Calculated properties

crystal & space group & system & method & remark & computed E$_{g}$ [eV] & expt. \\
\hline
PrBi2O4Cl & P4/mmm & - & DFT (PBEsol) & - & 0.00 & - \\
Pb3HfZr2Se9 & P3m1 & at 1 GPa & B3LYP & - & 1.19 & - \\
Ga4P3As & Amm2 & - & HSE06@PBE & - & 1.91 & GaP0.75As0.25 (alloy, F-43m): band gap = 2.12 eV (300 K, indirect, single-crystal epitaxial film, optical measurement) \\
cubic GaAs & - & at 4 GPa & DFT (PBE) & - & 0.57 & GaAs (cubic, F-43m) at ambient pressure: band gap = 1.42 eV (direct) \\
LiInO2 & I41/amd & - & TPSS & - & 1.97 & optical gap = 4.0 eV (from a Tauc plot, at an unstated temperature, by diffuse reflectance, on a powder) \\
PbI$_{2}$ & P4$_{2}$/mnm & - & hybrid DFT (HSE06) & - & 2.71 & PbI2 (hexagonal, P-3m1): band gap = 2.3 eV (300 K, direct) \\
In$_{3}$P$_{2}$As & Cm & - & HSE06@PBE & - & 0.92 & - \\
Al$_{2}$NCl & P3m1 & in the unit cell of Ga$_{2}$NCl & hybrid DFT (HSE06) & - & 0.00 & - \\
1T-PtS$_{2}$ & - & in the unit cell of PtSe$_{2}$ & DFT-LDA & - & 0.16 & unstrained PtS2 (P-3m1): band gap = 0.7 eV (powder, quoted from Hulliger) \\
NaCaIn$_{3}$P$_{4}$ & P$\bar{4}$3m & in the unit cell of NaSrIn$_{3}$P$_{4}$ & PBE+D4 & - & 0.38 & - \\
ZrTiS$_{6}$ & - & two-dimensional crystal, +4.5% in-plane biaxial strain & hybrid DFT (HSE06) & - & 1.70 & - \\
YGaN$_{2}$ & P3m1 & - & DFT (r2SCAN) & - & 1.25 & - \\
berlinite AlPO4 & P3121 & +2.4% shear strain between [1-100] and [11-20] & HSE06@PBE & - & 7.45 & unstrained AlPO4 (phase not stated): optical gap = 8.1 eV \\
perovskite KCoF$_{3}$ & - & - & DFT-LDA & not the ground state & 0.00 & - \\
CdZnGa$_{4}$O$_{8}$ & F$\bar{4}$3m & - & DFT-LDA & - & 1.98 & - \\
Cs$_{4}$PbSnSe$_{6}$ & Cm & +1% (001) biaxial strain & DFT (PBE) & - & 1.09 & - \\